Al$_3$AgNa$_2$O$_6$ [C2/m] (ordered, space group C2/m, 56% unlike pairs) was studied in DFT (PBEsol), where its density ρ equals 4.634 g cm⁻³, its ⟨d$_{NN}$⟩ equals 2.046 Å, its lattice parameter a equals 11.11 Å, its b-axis lattice constant equals 8.639 Å, its unit-cell edge length c equals 4.997 Å and its β angle of the conventional unit cell equals 98.67 degrees.

B3N2As [P-6m2] was studied in r²SCAN+rVV10, where its density ρ equals 3.048 g cm⁻³, its ⟨d$_{NN}$⟩ equals 1.667 Å, its lattice parameter a equals 2.887 Å, its unit-cell edge length c equals 20.44 Å and its ⟨d⟩ from the As site to its 3 NNs equals 1.667 Å.

ordered Ge$_{0.5}$Sn$_{0.5}$S$_{1.5}$Se$_{0.5}$ [P3m1] was studied in PBE+D3(BJ), where its density ρ equals 4.679 g cm⁻³, its ⟨d$_{NN}$⟩ equals 2.534 Å, its lattice parameter a equals 3.589 Å, its unit-cell edge length c equals 11.66 Å and its ⟨d⟩ from the Ge site to its 6 NNs equals 2.519 Å.

Within DFT (PBEsol), C15 TiCo2 [Fd-3m] (+3% uniaxial strain along [001]) is found to have a density ρ of 7.697 g cm⁻³, a ⟨d$_{NN}$⟩ of 2.435 Å, a shortest Co–neighbor distance in the first coordination shell of 2.300 Å, a longest Co–neighbour distance in the first coordination sphere of 2.345 Å and a mean transverse strain ε$_{trans}$ of -0.895 %.

Within DFT (PBE), ScSr$_2$SbO$_6$ [I4/m] is found to have a density ρ of 5.412 g cm⁻³, a ⟨d$_{NN}$⟩ of 2.141 Å, a lattice parameter a of 5.720 Å, a unit-cell edge length c of 8.212 Å and a ⟨d⟩ from the Sc site to its 6 NNs of 2.104 Å. As measured, ScSr2SbO6 (tetragonal) has a density of 5.49 g/cm³.

Within DFT (PBEsol), NiCoMn$_2$ [P2/m] is found to have a density ρ of 9.288 g cm⁻³, a ⟨d$_{NN}$⟩ of 2.419 Å, a lattice parameter a of 4.188 Å, a b-axis lattice constant of 2.421 Å, a unit-cell edge length c of 4.249 Å and a β angle of the conventional unit cell of 109.3 degrees.

Within DFT (PBEsol), hexagonal Na$_3$Sb is found to have a density ρ of 2.732 g cm⁻³, a ⟨d$_{NN}$⟩ of 3.109 Å, a lattice parameter a of 5.318 Å, a unit-cell edge length c of 9.464 Å and a ⟨d⟩ from the Sb site to its 11 NNs of 3.294 Å. Measurements on it find a density of 2.67 g/cm³ (hexagonal, calculated from crystal structure) and a = 5.366, c = 9.515 Å (hexagonal).

Within DFT (PBE), CaLiCsF$_4$ [P4/mmm] is found to have a density ρ of 2.893 g cm⁻³, a ⟨d$_{NN}$⟩ of 2.379 Å, a lattice parameter a of 4.363 Å, a unit-cell edge length c of 7.717 Å and a ⟨d⟩ from the Ca site to its 6 NNs of 2.192 Å.

Within DFT (PBEsol), cubic Ag$_2$O [Pn$\bar{3}$m] (biaxially strained by -0.8% in the (001) plane) is found to have a density ρ of 7.400 g cm⁻³, a ⟨d$_{NN}$⟩ of 2.037 Å, a shortest O–neighbor distance in the first coordination shell of 2.037 Å, a longest O–neighbour distance in the first coordination sphere of 2.037 Å and an ε$_{zz}$ (z normal to the (001) plane) of 1.569 %. In experiments on unstrained Ag2O (Pn-3m), the density is 7.143 g/cm³.

Within DFT (PBE), CrWO$_6$ [P4/nmm] is found to have a density ρ of 4.535 g cm⁻³, a ⟨d$_{NN}$⟩ of 1.755 Å, a lattice parameter a of 5.095 Å, a unit-cell edge length c of 9.361 Å and a ⟨d⟩ from the Cr site to its 5 NNs of 1.786 Å.

cubic ZrO$_2$ was studied in DFT (PBE), where its density ρ equals 6.163 g cm⁻³, its ⟨d$_{NN}$⟩ equals 2.209 Å, its lattice parameter a equals 5.102 Å and its ⟨d⟩ from the Zr site to its 8 NNs equals 2.209 Å. Experiment gives it a density of 5.9 g/cm³ (cubic, stabilised with CaO) and a = 5.1 Å (fluorite).

Within DFT (PBEsol), anatase-type SnO$_2$ [I4$_1$/amd] is found to have a density ρ of 6.104 g cm⁻³. Experiment gives SnO2 (cassiterite, P42/mnm) a density of 6.9 g/cm³ (specific gravity).

In3GaN3Sb [Pmm2] was studied in DFT (PBEsol), where its density ρ equals 6.856 g cm⁻³, its ⟨d$_{NN}$⟩ equals 2.185 Å, its lattice parameter a equals 3.431 Å, its b-axis lattice constant equals 8.079 Å, its unit-cell edge length c equals 5.050 Å and its ⟨d⟩ from the N site to its 4 NNs equals 2.148 Å.

Nb$_3$Ru$_2$N$_5$ [R$\bar{3}$m] was studied in DFT (r2SCAN), where its density ρ equals 8.846 g cm⁻³, its ⟨d$_{NN}$⟩ equals 2.149 Å, its lattice parameter a equals 3.193 Å, its unit-cell edge length c equals 35.13 Å and its ⟨d⟩ from the Ru site to its 6 NNs equals 2.165 Å.

Within PBE+D3(BJ), ordered W$_{0.5}$Mo$_{0.5}$NI [P$\bar{6}$m2] is found to have a density ρ of 9.801 g cm⁻³, a ⟨d$_{NN}$⟩ of 2.449 Å, a lattice parameter a of 3.131 Å, a unit-cell edge length c of 11.21 Å and a ⟨d⟩ from the I site to its 3 NNs of 2.772 Å.

Al$_7$Rh$_3$Co$_4$ [P3m1] was studied in DFT (PBE), where its density ρ equals 6.413 g cm⁻³, its ⟨d$_{NN}$⟩ equals 2.480 Å, its lattice parameter a equals 2.773 Å, its unit-cell edge length c equals 28.52 Å and its ⟨d⟩ from the Rh site to its 12 NNs equals 2.703 Å.

Cu2HgSiTe4 [C2] was studied in DFT (r2SCAN), where its density ρ equals 6.394 g cm⁻³ and its ⟨d$_{NN}$⟩ equals 2.598 Å. Experiment gives Cu2HgSiTe4 (tetragonal, I-42m) a density of 6.5416 g/cm³ (calculated from X-ray cell).

CsGeIBr$_2$ [P4/mmm] was studied in DFT (r2SCAN), where its density ρ equals 4.451 g cm⁻³, its ⟨d$_{NN}$⟩ equals 3.051 Å, its lattice parameter a equals 5.574 Å, its unit-cell edge length c equals 5.911 Å and its ⟨d⟩ from the Ge site to its 6 NNs equals 2.843 Å.

Cd$_3$SSe$_2$ [P$\bar{3}$m1] was studied in DFT (PBE), where its density ρ equals 6.479 g cm⁻³, its ⟨d$_{NN}$⟩ equals 2.812 Å, its lattice parameter a equals 3.990 Å, its unit-cell edge length c equals 9.801 Å and its ⟨d⟩ from the Cd site to its 6 NNs equals 2.825 Å.

WTaS$_4$ [P$\bar{6}$m2] was studied in rev-vdW-DF2, where its density ρ equals 7.316 g cm⁻³, its ⟨d$_{NN}$⟩ equals 2.445 Å, its lattice parameter a equals 3.245 Å, its unit-cell edge length c equals 12.27 Å and its ⟨d⟩ from the S site to its 3 NNs equals 2.445 Å.

Na3Li3Bi2 [P3m1] was studied in DFT (PBE), where its density ρ equals 3.987 g cm⁻³, its ⟨d$_{NN}$⟩ equals 3.007 Å, its lattice parameter a equals 5.168 Å, its unit-cell edge length c equals 9.144 Å and its ⟨d⟩ from the Bi site to its 11 NNs equals 3.202 Å.

Within PBE+D3(BJ), ZrCl$_4$ [P2/c] is found to have a density ρ of 2.809 g cm⁻³, a ⟨d$_{NN}$⟩ of 2.395 Å, a lattice parameter a of 6.323 Å, a b-axis lattice constant of 7.407 Å, a unit-cell edge length c of 6.208 Å and a β angle of the conventional unit cell of 108.6 degrees. Experiment gives it a density of 2.803 g/cm³ (monoclinic, 288 K) and a = 6.361, b = 7.407, c = 6.256 Å (X-ray diffraction, on the paper's own axes).

Within DFT (PBEsol), WTaC [P3m1] is found to have a density ρ of 16.15 g cm⁻³, a ⟨d$_{NN}$⟩ of 2.134 Å, a lattice parameter a of 3.072 Å, a unit-cell edge length c of 4.739 Å and a ⟨d⟩ from the W site to its 3 NNs of 2.119 Å.

NaW2O4 [Fd-3m] was studied in DFT (PBEsol), where its density ρ equals 9.128 g cm⁻³, its ⟨d$_{NN}$⟩ equals 2.060 Å, its lattice parameter a equals 8.714 Å and its ⟨d⟩ from the W site to its 6 NNs equals 2.090 Å.

Within DFT (r2SCAN), WNbCAs [Pmma] is found to have a density ρ of 10.56 g cm⁻³, a ⟨d$_{NN}$⟩ of 2.267 Å, a lattice parameter a of 5.483 Å, a b-axis lattice constant of 3.208 Å, a unit-cell edge length c of 6.502 Å and a ⟨d⟩ from the As site to its 6 NNs of 2.742 Å.

Within DFT (PBE), ordered CaS$_{0.5}$Se$_{0.5}$ [P$\bar{6}$m2] is found to have a density ρ of 2.609 g cm⁻³, a ⟨d$_{NN}$⟩ of 2.846 Å, a lattice parameter a of 4.929 Å, a unit-cell edge length c of 5.784 Å and a ⟨d⟩ from the Ca site to its 4 NNs of 2.857 Å.

Within PBE+D3(BJ), InSbSe$_2$Te [R3m] is found to have a density ρ of 6.304 g cm⁻³, a ⟨d$_{NN}$⟩ of 2.853 Å, a lattice parameter a of 4.121 Å, a unit-cell edge length c of 28.05 Å and a ⟨d⟩ from the In site to its 6 NNs of 2.897 Å.

Within DFT (PBEsol), rocksalt InAs is found to have a density ρ of 6.966 g cm⁻³, a ⟨d$_{NN}$⟩ of 2.828 Å, a lattice parameter a of 5.656 Å and a ⟨d⟩ from the As site to its 8 NNs of 3.121 Å. In experiments on InAs (zincblende, F-43m), the density is 5.667 g/cm³.

Sc$_3$InO$_6$ [Cm] was studied in DFT (PBE), where its density ρ equals 4.205 g cm⁻³, its ⟨d$_{NN}$⟩ equals 2.026 Å, its lattice parameter a equals 13.28 Å, its b-axis lattice constant equals 3.329 Å, its unit-cell edge length c equals 6.377 Å and its β angle of the conventional unit cell equals 104.5 degrees.

Within DFT (PBEsol), Co$_3$LaBa$_2$O$_7$ [Pmmm] is found to have a density ρ of 6.803 g cm⁻³, a ⟨d$_{NN}$⟩ of 2.086 Å, a lattice parameter a of 3.844 Å, a b-axis lattice constant of 3.944 Å, a unit-cell edge length c of 11.31 Å and an average first-shell bond length around the Co site of 1.943 Å.

Within DFT (PBEsol), Zr$_4$Hf$_2$CB$_5$ [P3m1] is found to have a density ρ of 7.861 g cm⁻³, a ⟨d$_{NN}$⟩ of 2.384 Å, a lattice parameter a of 3.381 Å, a unit-cell edge length c of 16.82 Å and a ⟨d⟩ from the B site to its 6 NNs of 2.417 Å.

AlScO$_3$ [R3c] was studied in DFT (LDA), where its density ρ equals 4.217 g cm⁻³, its ⟨d$_{NN}$⟩ equals 1.893 Å, its lattice parameter a equals 5.019 Å, its unit-cell edge length c equals 12.99 Å and its ⟨d⟩ from the Sc site to its 6 NNs equals 2.104 Å. In the lab, AlScO3 (perovskite, Pnma) shows a density of 4.28 g/cm³.